Computed values

LDA predicts that SrCaZrPbO6 (R3) (+1.6% uniaxial strain along [1-100], other dimensions held) has a theoretical electronic band gap of 2.3 eV.

r2SCAN+SOC predicts that tetragonal SnCd2SiP4 (I-4) (biaxial ε_∥ = -1.2%, (110) plane) has a theoretical electronic band gap of 1.6 eV.

PBEsol predicts that tetragonal intermetallic Sr5Mg (P4/mmm) has a theoretical electronic band gap of 0.0 eV.

HSE06 gives monoclinic GaAuSe2O8 (C2/m) a theoretical electronic band gap of 2.9 eV.

r²SCAN gives Al2Cu (I41/amd) a theoretical electronic band gap of 0.0 eV. Experimentally, Al2Cu (Al2Cu type, I4/mcm) has a band gap of 0 eV (a metal, no gap).

r²SCAN gives tetragonal beryllium silver titanium sulfide (BeAg2TiS4) (I-42m) a theoretical electronic band gap of 1.1 eV.

WC gives hexagonal intermetallic LaPd2Ga (P6_3/mmc) a theoretical electronic band gap of 0.0 eV.

MS2 predicts that Pb2HgZn3O6 (P3m1) (remark: doubtful: the gap is so narrow that the bands may be crossed or inverted) has a theoretical electronic band gap of 0.1 eV.

HSE06 predicts that Ba2BiNbO6 (C2/m) has a theoretical electronic band gap of 3.1 eV. As measured, Ba2BiNbO6 (double perovskite, R-3) has a band gap of 2.8 eV (film, 300 K, UV-vis-NIR absorption).

HSE06 gives tetragonal intermetallic Hf4CuZn (P4/mmm) a theoretical electronic band gap of 0.0 eV.

AM05 predicts that rhombohedral lead bismuth titanium oxide (PbBi2TiO6) (R3) (constrained to the PbBi2ZrO6 lattice) has a theoretical electronic band gap of 2.3 eV.

PBEsol predicts that orthorhombic Al3GaP3As (Amm2) has a theoretical electronic band gap of 1.1 eV.

r2SCAN+D3(BJ) gives orthorhombic hafnium zirconium vanadium nitride (Hf2ZrVN4) (Pmmm) (constrained to the Hf2ZrTiN4 lattice) a theoretical electronic band gap of 0.0 eV.

HSE06 gives tetragonal B2NP (I-42d) (+2% [100] uniaxial strain) a theoretical electronic band gap of 3.1 eV.

HSE06 predicts that rocksalt cadmium oxide (biaxial ε_∥ = -2.25%, (110) plane) has a theoretical electronic band gap of 0.9 eV. As measured, CdO (Fm-3m) has an optical gap of 2.3 eV (undoped).

HSE06 gives cubic intermetallic RhRu (Pm-3m) (constrained to the RhAl lattice) a theoretical electronic band gap of 0.0 eV.

HSE06 predicts that monoclinic potassium silver thorium sulfide (K2Ag2ThS4) (C2/m) (+0.8% [100] uniaxial strain) has a theoretical electronic band gap of 2.4 eV.

HSE06 predicts that Ge2Si (P-3m1) (-0.75% biaxial strain in the (0001) plane) has a theoretical electronic band gap of 0.9 eV.

HSE06 gives MgBeHg2Te4 (I-42m) a theoretical electronic band gap of 1.4 eV.

HISS gives HfCrSi2C4 (P3m1) (on the lattice of HfMoSi2C4) a theoretical electronic band gap of 0.3 eV.

HSEsol gives Fr2AsOCl4F (I4mm) (-2.4% uniaxial strain along [001]) a theoretical electronic band gap of 3.4 eV.

SCAN+rVV10 predicts that monoclinic GaSi3C3N (Pm) has a theoretical electronic band gap of 3.0 eV.

HSE06 gives Ti3AlC2N2 (P3m1) a theoretical electronic band gap of 0.0 eV.

HSE06 gives Ti2Pt2NiCuAl2 (P-4m2) a theoretical electronic band gap of 0.0 eV.

r2SCAN+rVV10 predicts that tetragonal niobium telluride (Nb3Te2) (I4/mmm) (biaxial ε_∥ = +1%, (001) plane) has a theoretical electronic band gap of 0.0 eV.

HSE06 gives tetragonal intermetallic Ti2VPt (P4/mmm) (constrained to the Hf2VPt lattice) a theoretical electronic band gap of 0.0 eV.

HSE06+D3(BJ) gives monoclinic TiZr3Se2Te6 (P2/m) (biaxial ε_∥ = -1%, (001) plane) a theoretical electronic band gap of 0.0 eV.

HSE06 predicts that CsNaNb2O6 (Pm) has a theoretical electronic band gap of 3.2 eV.

PBE0 gives zincblende aluminum arsenide (F-43m) a theoretical electronic band gap of 2.8 eV. Experimentally, AlAs (F-43m) has a band gap of 2.17 eV (300 K, indirect).

HISS gives tetragonal intermetallic YZnSn2 (P4/nmm) a theoretical electronic band gap of 0.0 eV.

optB88-vdW gives Pd3Ge2 (P-3m1) a theoretical electronic band gap of 0.0 eV.

HSE12 gives La2SSeH2 (P-3m1) a theoretical electronic band gap of 3.2 eV.